{"compound": "Ti6GaBSb", "space_group": "P-6", "system": "at 4 GPa", "method": "PBE", "cell length a [angstrom]": 6.939, "unit-cell parameter c [angstrom]": 3.373, "ρ_calc [g/cm³]": 5.779, "average nearest-neighbour interatomic distance [angstrom]": 2.526, "minimum distance from Sb to its nearest neighbors [angstrom]": 2.771, "distance from antimony to the furthest atom in its first coordination sphere [angstrom]": 2.780}
{"compound": "cubic Ni3Cu", "space_group": "Pm-3m", "system": "at 6 GPa", "method": "PBEsol", "cell length a [angstrom]": 3.455, "ρ_calc [g/cm³]": 9.647, "average nearest-neighbour interatomic distance [angstrom]": 2.443, "minimum distance from Ni to its nearest neighbors [angstrom]": 2.443, "distance from nickel to the furthest atom in its first coordination sphere [angstrom]": 2.443, "relative volume change [%]": -2.621}
{"compound": "rhombohedral GaIn3Cd2O8", "space_group": "R-3m", "method": "PBE", "cell length a [angstrom]": 6.525, "unit-cell parameter c [angstrom]": 15.64, "ρ_calc [g/cm³]": 6.625, "average nearest-neighbour interatomic distance [angstrom]": 2.124, "minimum distance from O to its nearest neighbors [angstrom]": 2.069, "distance from oxygen to the furthest atom in its first coordination sphere [angstrom]": 2.230}
{"compound": "monoclinic AlSc3N4", "space_group": "Pm", "method": "PBE", "cell length a [angstrom]": 4.524, "lattice constant b [angstrom]": 3.579, "unit-cell parameter c [angstrom]": 6.322, "ρ_calc [g/cm³]": 3.534, "average nearest-neighbour interatomic distance [angstrom]": 2.042, "β (conventional cell) [°]": 90.04}
{"compound": "orthorhombic Sn3Ag12Sb", "space_group": "Pmm2", "method": "r2SCAN", "cell length a [angstrom]": 4.800, "lattice constant b [angstrom]": 6.069, "unit-cell parameter c [angstrom]": 10.43, "ρ_calc [g/cm³]": 9.687, "average nearest-neighbour interatomic distance [angstrom]": 2.951, "minimum distance from Ag to its nearest neighbors [angstrom]": 2.937}
{"compound": "monoclinic GaB5N4P2", "space_group": "Cm", "system": "at 1 GPa", "method": "PBE+D3(BJ)", "cell length a [angstrom]": 14.68, "lattice constant b [angstrom]": 2.803, "unit-cell parameter c [angstrom]": 8.763, "ρ_calc [g/cm³]": 2.825, "average nearest-neighbour interatomic distance [angstrom]": 1.569, "minimum distance from Ga to its nearest neighbors [angstrom]": 1.819}
{"compound": "orthorhombic ZnNiFe2La3", "space_group": "Amm2", "method": "PBE", "cell length a [angstrom]": 13.24, "lattice constant b [angstrom]": 4.478, "unit-cell parameter c [angstrom]": 10.26}
{"compound": "rhombohedral CdMgS2", "space_group": "R-3m", "system": "under uniaxial strain of -0.8% in the [11-20] direction", "method": "PBE", "cell length a [angstrom]": 3.796, "unit-cell parameter c [angstrom]": 18.65, "ρ_calc [g/cm³]": 4.322, "average nearest-neighbour interatomic distance [angstrom]": 2.653, "minimum distance from Cd to its nearest neighbors [angstrom]": 2.729, "distance from cadmium to the furthest atom in its first coordination sphere [angstrom]": 2.740}
{"compound": "full-Heusler AlCo2Cr", "method": "PBEsol", "cell length a [angstrom]": 5.636, "ρ_calc [g/cm³]": 7.302, "average nearest-neighbour interatomic distance [angstrom]": 2.441, "minimum distance from Co to its nearest neighbors [angstrom]": 2.441, "distance from cobalt to the furthest atom in its first coordination sphere [angstrom]": 2.441, "measured": "a = 5.73 Å (L21 full Heusler)"}
{"compound": "LaYAl2O6", "space_group": "P4/mmm", "method": "PBEsol", "cell length a [angstrom]": 3.725, "unit-cell parameter c [angstrom]": 7.446, "ρ_calc [g/cm³]": 6.071, "average nearest-neighbour interatomic distance [angstrom]": 2.006}
{"compound": "rhombohedral Gd4EuBa2O9", "space_group": "R3", "method": "PBE+U", "cell length a [angstrom]": 6.149, "unit-cell parameter c [angstrom]": 25.96}
{"compound": "CoPdGe2", "space_group": "P21", "system": "-1% biaxial strain in the (001) plane", "method": "PBEsol", "cell length a [angstrom]": 4.712, "lattice constant b [angstrom]": 4.679, "unit-cell parameter c [angstrom]": 5.022, "ρ_calc [g/cm³]": 9.318, "average nearest-neighbour interatomic distance [angstrom]": 2.382, "minimum distance from Pd to its nearest neighbors [angstrom]": 2.470}
{"compound": "trigonal Cu2ClBr", "space_group": "P3m1", "method": "PBE", "cell length a [angstrom]": 3.943, "unit-cell parameter c [angstrom]": 19.52, "ρ_calc [g/cm³]": 4.595, "average nearest-neighbour interatomic distance [angstrom]": 2.391, "minimum distance from Cu to its nearest neighbors [angstrom]": 2.330, "distance from copper to the furthest atom in its first coordination sphere [angstrom]": 2.492}
{"compound": "monoclinic PtSn3S8", "space_group": "C2/m", "method": "PBE+D3(BJ)", "cell length a [angstrom]": 23.22, "lattice constant b [angstrom]": 3.642, "unit-cell parameter c [angstrom]": 6.299, "ρ_calc [g/cm³]": 5.229, "average nearest-neighbour interatomic distance [angstrom]": 2.502, "β (conventional cell) [°]": 105.6}
{"compound": "trigonal Pt3SSe5", "space_group": "P3m1", "method": "PBE+D3(BJ)", "cell length a [angstrom]": 3.741, "unit-cell parameter c [angstrom]": 14.31, "ρ_calc [g/cm³]": 9.689, "average nearest-neighbour interatomic distance [angstrom]": 2.502, "minimum distance from Se to its nearest neighbors [angstrom]": 2.509, "distance from selenium to the furthest atom in its first coordination sphere [angstrom]": 2.520}
{"compound": "orthorhombic CrMg2PO6", "space_group": "Cmcm", "method": "PBE+U", "cell length a [angstrom]": 7.948, "lattice constant b [angstrom]": 12.06, "unit-cell parameter c [angstrom]": 5.250}
{"compound": "WO3", "space_group": "P4/nmm", "method": "PBEsol", "cell length a [angstrom]": 5.338, "unit-cell parameter c [angstrom]": 3.914, "ρ_calc [g/cm³]": 6.905, "average nearest-neighbour interatomic distance [angstrom]": 1.837, "measured": "a = 5.25, c = 3.915 Å (tetragonal, above 700 °C); WO3 (monoclinic, P21/c): density 7.2 g/cm³"}
{"compound": "NaNbS2", "space_group": "P63/mmc", "system": "-1.5% biaxial strain in the (0001) plane", "method": "PBE", "cell length a [angstrom]": 3.371, "unit-cell parameter c [angstrom]": 14.29, "ρ_calc [g/cm³]": 4.249, "average nearest-neighbour interatomic distance [angstrom]": 2.573, "minimum distance from Na to its nearest neighbors [angstrom]": 2.797, "distance from sodium to the furthest atom in its first coordination sphere [angstrom]": 2.797, "measured": "unstrained NaNbS2 (P63/mmc): a = 3.336, c = 14.52 Å"}
{"compound": "trigonal GdYO3", "space_group": "P3m1", "system": "under uniaxial strain of +2% in the [1-100] direction", "method": "PBEsol", "cell length a [angstrom]": 3.714, "unit-cell parameter c [angstrom]": 5.796, "ρ_calc [g/cm³]": 7.178, "average nearest-neighbour interatomic distance [angstrom]": 2.274, "minimum distance from Gd to its nearest neighbors [angstrom]": 2.223, "distance from gadolinium to the furthest atom in its first coordination sphere [angstrom]": 2.639}
{"compound": "orthorhombic NbTaB2", "space_group": "Amm2", "system": "under uniaxial strain of +2% in the [100] direction", "method": "PBEsol", "cell length a [angstrom]": 3.211, "lattice constant b [angstrom]": 3.249, "unit-cell parameter c [angstrom]": 8.641, "ρ_calc [g/cm³]": 10.88, "average nearest-neighbour interatomic distance [angstrom]": 2.157, "minimum distance from Ta to its nearest neighbors [angstrom]": 2.400}
{"compound": "monoclinic GeSiN2O", "space_group": "Cm", "system": "under biaxial strain of +1.5% in the (001) plane", "method": "PBE", "cell length a [angstrom]": 5.773, "lattice constant b [angstrom]": 9.337, "unit-cell parameter c [angstrom]": 5.026, "ρ_calc [g/cm³]": 3.549, "average nearest-neighbour interatomic distance [angstrom]": 1.738, "minimum distance from Si to its nearest neighbors [angstrom]": 1.667}
{"compound": "cubic TiPbO3", "system": "at 5 GPa", "method": "PBE", "cell length a [angstrom]": 3.933, "ρ_calc [g/cm³]": 8.274, "average nearest-neighbour interatomic distance [angstrom]": 2.129, "minimum distance from Pb to its nearest neighbors [angstrom]": 2.781, "distance from lead to the furthest atom in its first coordination sphere [angstrom]": 2.781, "relative volume change [%]": -2.693, "measured": "TiPbO3 (cubic, Pm-3m) at ambient pressure: a = 3.97 Å; TiPbO3 (macedonite, tetragonal perovskite, P4mm) at ambient pressure: density 7.82 g/cm³"}
{"compound": "monoclinic Sn3AgAu", "space_group": "C2", "method": "PBEsol", "cell length a [angstrom]": 6.360, "lattice constant b [angstrom]": 11.85, "unit-cell parameter c [angstrom]": 6.309, "ρ_calc [g/cm³]": 9.275, "average nearest-neighbour interatomic distance [angstrom]": 2.764, "β (conventional cell) [°]": 95.47}
{"compound": "monoclinic GeSi3O8", "space_group": "C2/m", "method": "PBEsol", "cell length a [angstrom]": 8.516, "lattice constant b [angstrom]": 5.493, "unit-cell parameter c [angstrom]": 4.270, "ρ_calc [g/cm³]": 4.737, "average nearest-neighbour interatomic distance [angstrom]": 1.786, "β (conventional cell) [°]": 90.40}